Simulation summary

At the GGA-PBEsol level, delafossite silver indium oxide [R-3m] shows a mean atomic volume of 15 Å³ per atom. In experiments on AgInO2 (R-3m), the volume is 14.63 Å³/atom (diffraction). According to GGA-PBEsol, ZrSiC2 [P63mc] has a D_calc of 4.531 g/cm³, an average nearest-neighbour interatomic distance of 1.971 Å, a unit-cell parameter a of 3.286 Å, a lattice parameter c of 11.23 Å and an average Zr-site bond length (4 nearest neighbors) of 2.143 Å. At the HSE06 hybrid DFT level, zinc-blende cadmium telluride ([111] axis strained uniaxially by -2.4%) shows a theoretical Eg of 1.2 eV. In the lab, unstrained CdTe (cubic, F-43m) shows a band gap of 1.45 eV. At the GGA-PBEsol level, cubic CsPbF3 [Pm-3m] (+1.5% uniaxial strain along [001]) shows a D_calc of 5.890 g/cm³, an average nearest-neighbour interatomic distance of 2.603 Å, a shortest Pb–neighbor distance in the first coordination shell of 2.396 Å, a maximum first-shell Pb–neighbour separation r_max of 2.438 Å and a mean transverse normal strain of -0.262 %. Experiment gives unstrained CsPbF3 (Pm-3m) a density of 6 g/cm³. At the GGA-PBEsol level, CdMg4S3Se2 [R3m] shows a ΔEf of -1.2 eV/atom. At the r2SCAN meta-GGA level, tetragonal NaBaHfBiO6 [P42/mmc] (remark: doubtful) shows a directionally averaged hole effective mass (harmonic mean) of 1.933 mₑ. According to GGA-PBEsol, tetragonal Na3Cl2F [I4/mmm] (using the Ag3Cl2F cell parameters) has a softest optical mode frequency at q = 0 (negative if unstable) of -95.63 1/cm, an orientationally averaged electronic relative permittivity εr,∞ of 2.401, a direction-averaged n(0) of 1.550 and an optical birefringence (extraordinary minus ordinary) of -0.026. At the HSE06 hybrid DFT level, tetragonal lanthanum scandium aluminum oxide La2ScAlO6 [P4/mmm] shows a theoretical Eg of 4.4 eV.